Computed values

| formula | symmetry | case | experiment | functional | formation energy [eV/atom] |
|---|---|---|---|---|---|
| Li4Sr4Ga3AlN8 | P-1 | - | - | DFT (r2SCAN) | -0.8 |
| V36Au12C25 | C2/m | - | - | DFT (r2SCAN) | -0.5 |
| Ti2Fe3Si | Immm | - | Ti2Fe3Si (alloy, P63/mmc): formation enthalpy -335.4 kJ/mol, or -0.5794 eV/atom (isoperibolic calorimetry) | r²SCAN+rVV10 | -0.4 |
| PtAg | P-6m2 | - | - | DFT (r2SCAN) | -0.1 |
| SrIBr (strontium bromide iodide) | P-3m1 | - | - | vdW-DF-cx | -1.9 |
| Cu3In5As2Se6 | I-43m | - | - | r²SCAN+rVV10 | -0.5 |
| K4Y5Bi4Se2 | P-3m1 | no spin | - | r²SCAN+rVV10 | -1.1 |
| chalcopyrite CuInS2 | I-42d | - | formation enthalpy -221.7 kJ/mol | r²SCAN+rVV10 | -0.6 |
| MgInSbTe | I212121 | - | - | r²SCAN+rVV10 | -0.5 |
| ScPt5Ga2 | P4/mmm | - | - | DFT (r2SCAN) | -0.9 |
| Zr2S | Pnnm | - | - | r²SCAN+rVV10 | -1.3 |
| LiCuO2 | P-4m2 | - | - | r²SCAN+U | -1.2 |
| KCa4Hg2TlC16 | P-3m1 | - | - | r²SCAN+rVV10 | -0.1 |
| La2IrTa3O12 | P2_1 | - | - | r²SCANh | -3.1 |
| NaRaBiTe3 | Cmcm | - | - | r²SCAN+rVV10 | -1.0 |
| rocksalt ytterbium telluride | - | - | - | r²SCAN+rVV10 | -1.8 |
| low-temperature lead(II,IV) oxide | - | - | Pb3O4 (tetragonal, P42/mbc): formation enthalpy -723 kJ/mol | DFT (PBEsol) | -1.0 |
| Li2CrThN4 | I-42m | NM calculation | - | DFT (r2SCAN) | -1.0 |
| VZn | P4/nmm | - | - | DFT (r2SCAN) | 0.0 |
| NiCrO4 (nickel chromate) | Cmcm | - | - | r²SCAN+U | -1.6 |
| CeYAl2O6 | R32 | - | - | r²SCAN+U | -3.7 |
| WZnGa2 | I4/mmm | - | - | r²SCAN+rVV10 | 0.0 |
| SrGaSbO | Pnma | - | - | r²SCAN+rVV10 | -1.6 |
| 2H-NbSe2 | P63/mmc | - | - | optB88-vdW | -0.9 |
| Co16CP15 | Cm | - | - | DFT (PBEsol) | -0.6 |
| CdZnS2 | Pmn2_1 | - | - | r²SCAN+rVV10 | -0.9 |
| CsLi17Nb18O36 | P-3 | - | - | DFT (r2SCAN) | -2.6 |
| NdAgOS | P4/nmm | - | - | DFT (r2SCAN) | -2.1 |
| NaMnSi2O6 clinopyroxene | - | - | - | DFT (r2SCAN) | -2.7 |
| SrTi16V7O40 | P-1 | - | - | r²SCAN+U | -3.1 |
| Na4P2Se6 | P21/c | - | - | r²SCAN+rVV10 | -0.8 |
| Ba2ThSn2P4 | P-3m1 | - | - | r²SCAN+rVV10 | -1.0 |